TaTiSi in #139
functional: PET-MAD-S 1.6 (machine-learned potential)
remark: without LO-TO splitting
highest Γ-point phonon frequency: 398 1/cm

ZnSiN2 in #122, biaxial ε∥ = +2%, (110) plane
functional: PET-MAD-S 1.6 (machine-learned potential)
remark: without LO-TO splitting
highest Γ-point phonon frequency: 852 1/cm

MgY3C in #221
functional: MACE-MPA-0 (machine-learned potential)
remark: without LO-TO splitting
highest Γ-point phonon frequency: 218 1/cm

CdGaAlSSe3 in #1, biaxial ε∥ = +2%, (001) plane
functional: HSE06 hybrid DFT
remark: without LO-TO splitting
highest Γ-point phonon frequency: 412 1/cm

Na4AgCl5 in R-3m
functional: PBEsol+D3
remark: without LO-TO splitting
highest Γ-point phonon frequency: 256 1/cm

Ca2Mg3Pd2 in #12, +2% biaxial (001) strain at constant perpendicular cell length
functional: r2SCAN meta-GGA
remark: without LO-TO splitting
highest Γ-point phonon frequency: 264 1/cm

Ga2Al2P3As in #160
functional: r2SCAN meta-GGA
remark: without LO-TO splitting
highest Γ-point phonon frequency: 461 1/cm

HfZrNb2Si2 in I4mm
functional: GGA-PBEsol
remark: without LO-TO splitting
highest Γ-point phonon frequency: 363 1/cm

TiAlN2 in #141
functional: PET-OMat-S (machine-learned potential)
remark: without LO-TO splitting
highest Γ-point phonon frequency: 655 1/cm

Si2S3O in #5, biaxial ε∥ = +2%, (010) plane
functional: HSE06 hybrid DFT
remark: without LO-TO splitting
highest Γ-point phonon frequency: 965 1/cm

ScAl4As5 in #82
functional: GFN1-xTB (tight binding)
remark: without LO-TO splitting
highest Γ-point phonon frequency: 395 1/cm

zincblende BP in #216, ε_[110] = +2%, uniaxial
functional: r²SCAN+D3(BJ)-ATM
remark: without LO-TO splitting
highest Γ-point phonon frequency: 825 1/cm
measured: unstrained BP (zinc blende, F-43m): highest zone-centre phonon 794 cm⁻¹ (300 K, Raman scattering)

hexagonal CdTe, P = 8 GPa
functional: GGA-PBEsol
remark: without LO-TO splitting
highest Γ-point phonon frequency: 185 1/cm
measured: CdTe (F-43m) at ambient pressure: highest zone-centre phonon 141 cm⁻¹ (Raman scattering)

CrMo3Ru2 in #166
functional: GGA-PBEsol
remark: without LO-TO splitting
highest Γ-point phonon frequency: 398 1/cm

Al4Pb in #87
functional: optB88-vdW
remark: without LO-TO splitting
highest Γ-point phonon frequency: 242 1/cm

C3BrN in #11, P = 2 GPa
functional: PBEsol+D3
remark: without LO-TO splitting
highest Γ-point phonon frequency: 2273 1/cm

CuAuAgIn in I-4m2, on the lattice of PdAuAgIn
functional: HSE06 hybrid DFT
remark: without LO-TO splitting
highest Γ-point phonon frequency: 147 1/cm

Pb3Ta2O8 in R-3m
functional: MACE-MPA-0 (machine-learned potential)
remark: without LO-TO splitting
highest Γ-point phonon frequency: 839 1/cm

NiSn in #194
functional: optB88-vdW
remark: without LO-TO splitting
highest Γ-point phonon frequency: 239 1/cm

TaMoRhPt in #47
functional: PET-OMat-S (machine-learned potential)
remark: without LO-TO splitting
highest Γ-point phonon frequency: 201 1/cm

Ba2RhPd in #160
functional: HSE06 hybrid DFT
remark: without LO-TO splitting
highest Γ-point phonon frequency: 207 1/cm

CaPd2AsP3 in #44, biaxial ε∥ = -1.2%, (001) plane
functional: PET-OMat-S (machine-learned potential)
remark: without LO-TO splitting
highest Γ-point phonon frequency: 474 1/cm

NbCu3 in #129, in the unit cell of NbAu3
functional: r2SCAN meta-GGA
remark: without LO-TO splitting
highest Γ-point phonon frequency: 167 1/cm

In4GaP4Bi in #44
functional: r2SCAN meta-GGA
remark: without LO-TO splitting
highest Γ-point phonon frequency: 328 1/cm